CoMnNi2Pd2 (P2/m, No. 10), -1.5% [010] uniaxial strain by PBEsol+SOC => calculated band gap 0.00 eV
AsBiGa2 (I-42d, No. 122) by PET-OMAD-S (machine-learned potential) => G_Hill 27.14 GPa, isotropic Young's modulus in the Voigt–Reuss–Hill (VRH) scheme 68.84 GPa, elastic constant C11 74.52 GPa, elastic constant C12 37.20 GPa, elastic constant C13 37.65 GPa, elastic constant C33 71.68 GPa
Mg2NiAl (P63/mmc), -1.5% uniaxial strain along [1-100] by PBEsol => cell volume per atom 16.4 Å^3/atom
CoFeSc4 (P4/mmm, No. 123) by LDA => average DOS within approximately ±0.2 eV of the Fermi level 0.832 states/eV per atom, near-E_F spin polarization -0.62 %, largest single-site spin moment (m_max) 0.314 μB, E_MCA (positive: easy axis, negative: easy plane) 0.000 meV per atom, E_MCA/V (easy axis positive) 0.001 MJ/m³, m_L (most magnetic element) 0.017 μB
Sn5Ge6C (Pm) by PET-OMAD-S (machine-learned potential) => Debye temperature from elastic wave velocities 231.5 K
AgCu8 (R-3, No. 148) by LDA (remark: doubtful: it includes the strain energy of another functional's geometry) => relative energy E_rel (reference: I4/mmm structure) 14.35 meV per atom
Na2Hg2CaBi2 (R-3m), -2% biaxial strain in the (0001) plane by HSE06 => average DOS within approximately ±0.2 eV of the Fermi level 0.331 states/eV per atom, strain-induced change in total energy 5.216 meV per atom, ⟨σ_∥⟩ (tension positive) -1.208 GPa
Al2O6PbSn (Amm2, No. 38) by r²SCAN => onset of the high-absorption region (α ≥ 10/μm) 2.916 eV, reflectance R at λ = 589 nm 19.27 %, refractive index at a wavelength of 589 nm 2.543, k (589 nm) 0.220, refractive index at a wavelength of 193 nm 2.213, k (193 nm) 1.015
FeGaO8Ta2 (Cm, No. 8) by HSE06 => average nearest-neighbor distance at the 6-coordinate Fe site 2.028 Å
ordered SrSe0.25Te0.75 (Cmmm, No. 65), +2.4% strain along the [100] axis, no transverse cell relaxation by r²SCAN (remark: doubtful) => electron effective mass 0.37 m_0
MgPbSn2Te4 (P2/m, No. 10) by PBE0 => cell volume per atom 31.3 Å^3/atom
CMn2Si2Ti2 (I4/mmm, No. 139) by HSE06 (remark: doubtful) => cell volume per atom 14.0 Å^3/atom
Co5Ni3Pt2 (Amm2, No. 38) by SevenNet-l3i5 (machine-learned potential) => bulk modulus 212 GPa
C6H5NO3 (P21/m, No. 11), 2 GPa by LDA => hole eff. mass (directional harmonic avg.) 2.119 m_0
SiW (P213, No. 198) by LDA => cell volume per atom 14.0 Å^3/atom
C5MoSi2Ta2 (P3m1, No. 156), P3m1 ordering, 21% unlike pairs by rMS-RPBEl (remark: doubtful: it includes the strain energy of another functional's geometry) => heat of formation 0.17 eV/atom
ordered Pb2Cu2Te0.5S0.5Se2 (P-1, No. 2), biaxial ε_∥ = +2.4%, (100) plane by r²SCAN => calculated band gap 0.28 eV
Mn3Pd4In (I4/mmm), at 4 GPa by PBEsol (remark: not the ground state) => lattice parameter along the a axis 4.064 Å, length of lattice vector c 14.15 Å, theoretical density 10.02 g/cm3, mean nearest-neighbour distance 2.667 Å, d_min(In–first shell) 2.739 Å, first-shell In bond distance (max.) 2.874 Å
C10H8Br2F2N2Pd (P-1, No. 2) by HISS+SOC => calculated band gap 4.34 eV
Ca2MgHg4Ga3 (P-4m2) by PBEsol => heat of formation -0.37 eV/atom
C2H12N12O4 (C2/c, No. 15), 1 GPa by r2SCAN+D3(BJ) => cell volume per atom 8.6 Å^3/atom; vs experiment: C2H12N12O4 (C2/c) at ambient pressure: volume = 9.21 Å³/atom (173 K, diffraction)
AlN (F-43m), +4.5% shear strain between [110] and [001] by HSE06 (remark: doubtful) => electron effective mass 0.36 m_0
WCu3Al2 (P63/mmc) by PBEsol => frequency of the lowest Γ-point optical mode (negative values denote imaginary frequencies) 51.23 1/cm
Rh2Si2U (I4/mmm, No. 139), biaxial ε_∥ = +1.2%, (110) plane by PBEsol => lattice parameter along the a axis 3.976 Å, length of lattice vector c 10.13 Å, theoretical density 10.37 g/cm3, mean nearest-neighbour distance 2.515 Å, d_min(Si–first shell) 2.372 Å, first-shell Si bond distance (max.) 2.402 Å; vs experiment: unstrained Rh2Si2U (ThCr2Si2 type, I4/mmm): a = 4.009, c = 10.025 Å
SSeW (P-6m2, No. 187), biaxial ε_∥ = +0.5%, (0001) plane by rev-vdW-DF2 => electron effective mass 0.44 m_0
Ba2MnS6U (Fm-3m, No. 225) by r2SCAN+SOC => net magnetic moment μ 0.49 μB/atom
C5NbSi3Ti (P3m1, No. 156) by GAM => heat of formation 0.25 eV/atom
ReO3-type F3Ti by r²SCAN => net magnetic moment μ 0.25 μB/atom
Co3FeMn4 (P4/mmm, No. 123) by PBEsol => G_Hill 110.0 GPa, isotropic Young's modulus in the Voigt–Reuss–Hill (VRH) scheme 284.4 GPa, elastic constant C11 316.6 GPa, elastic constant C12 183.8 GPa, elastic constant C13 185.7 GPa, elastic constant C33 316.4 GPa
NaO12Pb4Ta3 (Im-3m, No. 229) by MN12-SX => calculated lowest direct bandgap 3.628 eV
Na2Mg2AsP (P-4m2) by TPSS => electron effective mass 0.12 m_0
Pd8Ge (I4/mmm) by r²SCAN => lattice parameter along the a axis 8.232 Å, length of lattice vector c 3.933 Å, theoretical density 11.51 g/cm3, mean nearest-neighbour distance 2.711 Å